Computed values

According to HSE, YRh2Zn3 in P6/mmm (remark: without LO-TO splitting) has a highest optical phonon frequency at Γ of 261 cm-1. At the r²SCAN level, SnPt3Te8 in P-3m1 shows a theoretical band gap of 0.00 eV. At the AK13 level, Mg2Zn2SeTe3 in P-4m2 shows a hole eff. mass (directional harmonic avg.) of 0.548 mₑ and a median optical excitation energy of 6.193 eV. According to HSE, Ba5SnS6 in C2/m ((100) biaxial strain, ε = -3%) (remark: doubtful: two programs disagree under PBEsol) has a strain-induced change in total energy of 13.68 meV/atom. At the r²SCAN level, cesium trichlorovanadate(II) (CsVCl3) in P63/mmc ((0001) biaxial strain, ε = +1%) (remark: doubtful: the run may have ended in a false, metastable or unconverged electronic or spin state) shows a largest on-site spin moment of 2.003 μB, a strain-induced change in total energy of 0.375 meV/atom and an average in-plane normal stress (+ tensile, − compressive) of 0.369 GPa. Experimentally, unstrained CsVCl3 (CsNiCl3 type, P63/mmc) has an ordered moment of 1.9 μB (single crystal, for V, extrapolated to 0 K). According to r²SCAN, PdCo2Pt5Ni2 in P2/m (under uniaxial strain of -1% in the [100] direction) has an average volume per atom of 13.6 Å^3/atom. At the evGW0@r²SCAN level, BaPdS3 in P63/mmc shows a theoretical min. direct gap of 1.447 eV. According to GGA-PBEsol, Lu2Sc6SbAs7 in Imm2 has an average volume per atom of 21.0 Å^3/atom. According to PET-OMAD-S+D3(BJ) (machine-learned potential), Cu4AlGa3Te8 in P1 has an E_form of -0.08 eV atom⁻¹. According to optB86b-vdW, MgLa2CoO6 in R-3 has a magnetic moment of 0.10 μB per atom. At the rSCAN level, SrMgGe4 in P6/mmm (remark: doubtful: it includes the strain energy of another functional's geometry) shows an E_form of -0.17 eV atom⁻¹. At the GGA-PBEsol level, VAlO3 in P63/mmc (↑↓↑↓ spin order) shows a largest on-site spin moment of 1.848 μB, an energy with respect to the calculation started from parallel spins of 0.202 meV per V atom and an average DOS within approximately ±0.4 eV of the Fermi level of 0.531 states/eV per atom. According to DFT-LDA, Cr7Sn in Pm-3 has a Poisson's ratio νH in the Hill approximation of 0.300, an aggregate compressional wave velocity VP of 6.422 km/s, an aggregate shear-wave velocity VS of 3.435 km/s and a Debye temperature ΘD from the average sound velocity of 497.4 K. At the HSE06+D3(BJ) level, C2H10N2O5 in P21212 (at 8 gigapascals) shows an average volume per atom of 6.6 Å^3/atom. As measured, C2H10N2O5 (P21212) at ambient pressure has a volume of 8.27 Å³/atom (diffraction). At the GGA-PBEsol level, Mo5Pt4Mn in P4/mmm shows an E_form of -0.22 eV atom⁻¹. At the r²SCAN level, Sn3Ge4Si3 in Imm2 ((001) biaxial strain, ε = +1.5%) shows an average volume per atom of 25.8 Å^3/atom. According to HSE, MnFe2Ge3 in Cmmm has a magnetic moment of 1.42 μB per atom. According to r²SCAN, Hf3Ru4Ge4 in Immm has an E_form of -0.59 eV atom⁻¹. At the PBEsol+SOC level, Cs2LiCrH6 in P-3m1 shows a theoretical band gap of 2.22 eV. According to PET-OMAD-S+D3(BJ) (machine-learned potential), C8H6I4 in P-1 (at 6 gigapascals) has a lowest zone-centre optic mode frequency (negative when imaginary) of 46.45 cm-1. At the LAK level, Zr2SiC in P63/mmc (remark: doubtful: it includes the strain energy of another functional's geometry) shows an E_form of -0.77 eV atom⁻¹. According to SOGGA, HfMnIr2Co2Al2 in P-4m2 has an average DOS within approximately ±0.2 eV of the Fermi level of 0.199 states/eV per atom, a spin polarization near the Fermi level of 90.97 % and a largest on-site spin moment of 3.079 μB. At the GGA-PBEsol level, Pb2Cu2ZnO2S2 in I4/mmm shows a C13 of 68.16 GPa, a C33 of 96.42 GPa, a C44 of 35.18 GPa, a Poisson's ratio νH in the Hill approximation of 0.329, an aggregate compressional wave velocity VP of 4.121 km/s and an aggregate shear-wave velocity VS of 2.079 km/s. At the GGA-PBEsol level, MgCdBeSnS4 in I-4 shows an average electron effective mass of 0.47 mₑ. According to r²SCAN, Zr3HfO8 in Pmm2 (shear strain of +1.5% between the [100] and [010] directions) (remark: doubtful) has a hole eff. mass (directional harmonic avg.) of 1.591 mₑ. At the DFT-LDA level, HgMg2S3 in P3m1 shows an E_form of -1.10 eV atom⁻¹. According to DFT-LDA, LiNa2F4 in Fd-3m has an average DOS within approximately ±0.4 eV of the Fermi level of 1.676 states/eV per atom. At the HSE level, CaPdAs in P-6m2 shows a theoretical band gap of 0.00 eV. According to vdW-DF-cx, Sr2PbSb2 in Cmc21 has an E_form of -0.82 eV atom⁻¹. At the HSEsol level, indium mononitride (InN) in F-43m shows a theoretical min. direct gap of 0.549 eV. When it is measured, the band gap is 0.61 eV (zincblende, direct). At the PBEsol+D3(BJ) level, Ca2PbI6 in P-31m shows an E_form of -1.85 eV atom⁻¹. According to r²SCAN, WAl2 in P6422 (at 4 GPa) has an average volume per atom of 14.8 Å^3/atom.